* zinc silicon nitride (ZnSiN2) in R3m, at 20 GPa: r2SCAN+D3(BJ) change in volume -8.074 %
* Pt2S3Te in P3m1: r2SCAN+D3(BJ) lowest optical phonon at the zone centre (negative if imaginary) 34.72 cm⁻¹
* BeRbP in P63/mmc, on the lattice of KBeP: LMBJ theoretical smallest direct gap 2.118 eV
* carborundum (SiC) in P-6m2, -2% uniaxial strain along [0001]: rev-vdW-DF2 volume 13.5 Å³/atom [experiment: unstrained SiC (24-layer polytype, R3m): volume 10.37 Å³/atom (diffraction)]
* diplatinum silicide (Pt2Si) in Fm-3m: r2SCAN meta-GGA density 15.04 g/cm³, mean distance to the nearest neighbour 2.466 Å, lattice constant a 5.695 Å, mean distance from the Pt site to its 4 nearest neighbours 2.466 Å [experiment: Pt2Si (I4/mmm): density 16.268 g/cm³ (X-ray)]
* V2TiZrO8 in P1: HISS volume 10.4 Å³/atom
* Al2GaP2As in I-4m2: r2SCAN meta-GGA volume 21.2 Å³/atom
* AgY2Li in P4/mmm: HSE06 hybrid DFT theoretical band gap 0.00 eV
* BiAu5F8 in C2/m: GGA-PBEsol (remark: doubtful) electron effective mass 0.57 m_e
* Mg3In2Se6 in R3: PBEsol+D3 hole mass (harmonic mean over directions) 0.443 m_e
* Al2BP3 in P3m1: r2SCAN meta-GGA lowest optical phonon at the zone centre (negative if imaginary) 100.6 cm⁻¹, mean lattice thermal conductivity at 300 K 30.39 W/(m K), lattice thermal conductivity across the c axis at 300 K 28.84 W/(m K), lattice thermal conductivity along the c axis at 300 K 33.48 W/(m K), mean lattice thermal conductivity at 300 K with a single isotope of each element 30.51 W/(m K)
* KNO3 in R3m: r2SCAN+D3(BJ) volume 14.4 Å³/atom [experiment: volume 15.04 Å³/atom (123 K, diffraction)]
* In5MgO8 in F-43m: GGA-PBEsol bulk modulus 140 GPa
* PtTi in Cmcm: r2SCAN meta-GGA (remark: doubtful: it relaxed to a cell whose proportions differ from the given one's by over 8%) volume 16.1 Å³/atom [experiment: PtTi (Pm-3m): volume 16.26 Å³/atom (diffraction)]
* magnesium metasilicate (MgSiO3) in C2/m: GGA-PBEsol bulk modulus 133 GPa [experiment: MgSiO3 (perovskite (GdFeO3 type), Pnma): bulk modulus 246.4 GPa (Hill average)]
* InAg4 in I4/m: SG4 density of states within about 0.4 eV of the Fermi level 0.279 states/eV per atom